Mo1 Pt4 Rh4 (space group I4/mmm, no. 139) / r²SCAN / formation energy: -0.2 eV/atom
Cl1 Gd1 O1 (space group P4/nmm, no. 129), Se on the Cl site (SeCl), substitution level 1/8 / PBEsol / substitution energy: 3.2 eV
Al6 Cu1 Ti1 (space group Cmmm, no. 65), neutral antisite Cu on the Ti sublattice (CuTi), relative to the pure elements, supercell of 32 atoms / r2SCAN+rVV10 / formation energy: 1.8 eV
Al1 Ga2 Zr6, thin film exposing the (10-10) face, ~13 Å thick, indexed on the ordered crystal's axes / LDA / density of states within about 0.2 eV of the Fermi level: 1.436 states/eV per atom
Ga2 Pt2 Zn1 (space group P4/mbm, no. 127), (100) surface, d_slab = 3.5 Å / HSE06 (remark: doubtful: it includes the strain energy of another functional's geometry) / surface energy: 1.5 J/m2
Co5 Pd1 (space group P-3m1, no. 164), Ag on the Pd site (AgPd), x_Ag = 25% / PBEsol+SOC / density of states within about 0.4 eV of the Fermi level: 0.958 states/eV per atom / net spin moment of the cell: 33.53 μB / largest spin moment on one atom: 1.777 μB / largest orbital moment on one atom, in size: 0.087 μB
Pd4 Ti3 (space group I4/mmm, no. 139) / MEAM (force field) / volume: 15 Å³/atom
Al3 As2 Ga3 P4 (space group P3m1, no. 156) / HISS / theoretical widest gap near the Fermi level: 2.406 eV / theoretical gap between filled and empty levels: 2.406 eV
Ag2Cu3In (space group P3m1) / HSE06 / density of states within about 0.4 eV of the Fermi level: 0.261 states/eV per atom
S3 Se1 Sn1 Ti1 (space group Cm, no. 8), atomically thin sheet, 2L / GAM (remark: doubtful) / work function: 6.2 eV
H6 Li2 Pt1 (space group Fm-3m, no. 225), Cr on the Pt site (CrPt), substitution level 1/8 / MACE-MPA-0+D3(BJ) (machine-learned potential) / substitution energy: 3.4 eV
V13Cr3 (space group Amm2), neutral V vacancy (site 5 of 7), 32-atom cell, Cr-rich / LDA (remark: doubtful: it includes the strain energy of another functional's geometry) / formation energy: 3.5 eV
CdF2 (space group P42/mnm), (110) surface, 18.1 Å film / HSEsol+SOC / theoretical smallest direct gap: 4.295 eV; vs measured: bulk CdF2 (Fm-3m): smallest direct gap = 8.4 eV
Cu1 Gd3 S7 Sn1 (space group P63, no. 173), neutral Gd-site vacancy (VGd), relative to the pure elements, supercell of 24 atoms / HSE06 (remark: doubtful: it includes the strain energy of another functional's geometry) / formation energy: 9.0 eV
Bi1 N2 Sn1 Ti4 (space group P-6m2, no. 187) / r2SCAN+SOC / density of states within about 0.2 eV of the Fermi level: 0.594 states/eV per atom
ScFe4As2 (space group P42/mnm), (100) surface, 6.9 Å film / HSE06 (remark: doubtful: it includes the strain energy of another functional's geometry) / surface energy: 1.3 J/m2
O2 Sc5 (space group P-1, no. 2) / r²SCAN / lattice constant a: 5.535 Å / lattice constant b: 6.126 Å / lattice constant c: 7.648 Å
Nb1 Si1 (space group P213, no. 198), (001) surface, d_slab = 10.0 Å / PBEsol / density of states within about 0.2 eV of the Fermi level: 0.586 states/eV per atom
Al11 Ti5 (space group P4mm, no. 99), neutral Al-site vacancy (VAl) (site 5 of 7), 32-atom host supercell / PBEsol / density of states within about 0.4 eV of the Fermi level: 0.517 states/eV per atom
As2 Ga4 In1 Sb3 (space group Cm, no. 8), P on the Sb site (PSb) (next to 4 Ga), substitution level 1/9 / MACE-MPA-0 (machine-learned potential) / substitution energy: -0.4 eV
Al5 As4 Ga3 P4 (space group R3m, no. 160), neutral As-site vacancy (VAs) (next to 1 Al and 3 Ga), relative to the pure elements, supercell of 48 atoms / HSE06 (remark: doubtful: it includes the strain energy of another functional's geometry) / formation energy: 3.8 eV
Bi1 Ca1 I1 O2 (space group I4mm, no. 107), (100) surface, d_slab = 9.9 Å / HSE06 / electron affinity: 3.3 eV
As1 Be26 Te27 (space group F-43m, no. 216) / r²SCAN (remark: doubtful) / largest spin moment on one atom: 0.160 μB
Au3 Sb2 Sn1 (space group I4/mmm, no. 139) / PBEsol+D3(BJ) / density of states within about 0.4 eV of the Fermi level: 0.429 states/eV per atom